First-principles data

We ran DFT (PBE) on WTiO4 (space group Cmmm) ((001) plane strained biaxially by -1.2%) and found that its lattice parameter along the a axis is 6.596 Å, its lattice constant b is 6.834 Å, its unit cell dimension c is 2.901 Å, its density is 7.511 g cm⁻³, its average nearest-neighbor distance ⟨d_NN⟩ is 1.974 Å and its shortest W nearest-neighbour distance is 1.955 Å.
We ran SCAN on Ti3LiSe6 (space group P-3m1) ((0001) plane strained biaxially by -1.2%) and found that its electronic DOS in a window of about ±0.2 eV centered on the Fermi energy is 0.369 states/eV per atom.
We ran MACE-MPA-0 (machine-learned potential) on HfTaBa2O6 (space group P4/mmm) (remark: without LO-TO splitting) and found that its highest optical phonon frequency at Γ is 575 1/cm.
When PbZrNBi (space group P3m1) is calculated with DFT (PBE), the V/N is 25 Å^3/atom.
When S (space group Pm-3m) (+0.5% strain applied along the [111] axis) is calculated with PET-OMat-S (machine-learned potential), the energy difference ΔE with respect to the unstrained lattice is 0.070 meV atom⁻¹ and the longitudinal stress in uniaxial tension (+) or compression (−) is 0.261 GPa.
We ran DFT-LDA on Ga2BaO4 (space group Cc) (remark: doubtful: it includes the strain energy of another functional's geometry) and found that its formation enthalpy is -2.4 eV per atom.
We ran GFN1-xTB (tight binding) on NbW3S8 (space group P-6m2) (+2% uniaxial strain along [0001]) and found that its calculated energy band gap is 0.0 eV.
We ran DFT (PBEsol) on Pt3PdS3Te (space group Pm) and found that its formation enthalpy is -0.3 eV per atom.
When ordered Mg0.5Zn0.5O (space group P3m1) ((11-20) plane strained biaxially by +2%) is calculated with DFT (PBEsol), the lattice parameter along the a axis is 3.300 Å, the unit cell dimension c is 5.233 Å, the density is 4.178 g cm⁻³, the average nearest-neighbor distance ⟨d_NN⟩ is 1.984 Å, the shortest O nearest-neighbour distance is 1.974 Å and the longest O bond length in the first coordination shell is 2.005 Å.
When Fe2TaW (space group Fm-3m) is calculated with r2SCAN meta-GGA, the V/N is 14 Å^3/atom.
We ran DFT (PBE) on AlGa2NP2 (space group Imm2) and found that its lowest ω_opt(Γ) (< 0 if imaginary) is 90.08 1/cm.
When CsO3Cl (space group P21/m) is calculated with DFT (PBEsol), the formation enthalpy is -0.9 eV per atom. Experimentally, CsO3Cl (R3m) has a formation enthalpy of -395.8 kJ/mol (single crystal, 298 K).
We ran DFT (PBE) on Zn3Ca2Si (space group R-3m) and found that its V/N is 20 Å^3/atom.
When InSc3YN5 (space group Cm) is calculated with DFT (PBE), the harmonic average of the effective mass of holes over crystal directions is 0.525 mₑ.
We ran DFT (PBEsol) on WTiNbSi6 (space group P2) and found that its electronic DOS in a window of about ±0.2 eV centered on the Fermi energy is 0.355 states/eV per atom.
We ran r2SCAN meta-GGA on anti-NiAs-type NbN ((0001) plane strained biaxially by +1%) and found that its strain perpendicular to the (0001) plane is -0.495 %.
When hcp Rh (space group P63/mmc) is calculated with DFT-LDA, the V/N is 13 Å^3/atom. When Rh (Fm-3m) is measured, the volume is 13.75 Å³/atom (diffraction).
We ran DFT (PBE) on Ti4WC5 (space group R-3m) (+3.6% strain along [0001], no Poisson relaxation) and found that its electronic DOS in a window of about ±0.2 eV centered on the Fermi energy is 0.224 states/eV per atom, its energy difference ΔE with respect to the unstrained lattice is 20.08 meV atom⁻¹ and its longitudinal stress in uniaxial tension (+) or compression (−) is 17.27 GPa.
We ran DFT (PBEsol) on BiAuSe2 (space group P3m1) (at a pressure of 2 GPa) and found that its lattice parameter along the a axis is 4.240 Å, its unit cell dimension c is 6.913 Å, its density is 8.699 g cm⁻³, its average nearest-neighbor distance ⟨d_NN⟩ is 2.688 Å, its shortest Bi nearest-neighbour distance is 2.855 Å and its longest Bi bond length in the first coordination shell is 2.882 Å.
We ran DFT-LDA on VC2 (space group P6/mmm) (on the lattice of VB2) (remark: doubtful) and found that its mean magnitude of the group velocity on the Fermi surface is 5.245 10⁵ m/s.
We ran PBE+D3(BJ) on SnCdCa2Cl8 (space group P4mm) (at a pressure of 3 GPa) and found that its lattice parameter along the a axis is 4.861 Å, its unit cell dimension c is 12.64 Å, its density is 3.307 g cm⁻³, its average nearest-neighbor distance ⟨d_NN⟩ is 2.663 Å, its shortest Ca nearest-neighbour distance is 2.629 Å and its longest Ca bond length in the first coordination shell is 3.438 Å.
We ran LAK on simple cubic Sb (at a pressure of 3 GPa) and found that its mean magnitude of the group velocity on the Fermi surface is 16.45 10⁵ m/s.
We ran DFT (PBE) on Mn3CdTe4 (space group P-3m1) (+3% strain along [11-20], no Poisson relaxation) (remark: not the ground state) and found that its total magnetic moment per atom is 1.6 μB per atom.
When Ni5Pd3Si8 (space group Cm) is calculated with DFT (PBE), the lattice parameter along the a axis is 10.74 Å, the lattice constant b is 6.799 Å, the unit cell dimension c is 7.927 Å, the density is 6.513 g cm⁻³, the average nearest-neighbor distance ⟨d_NN⟩ is 2.335 Å and the lattice angle β of the conventional cell is 132.5 degrees.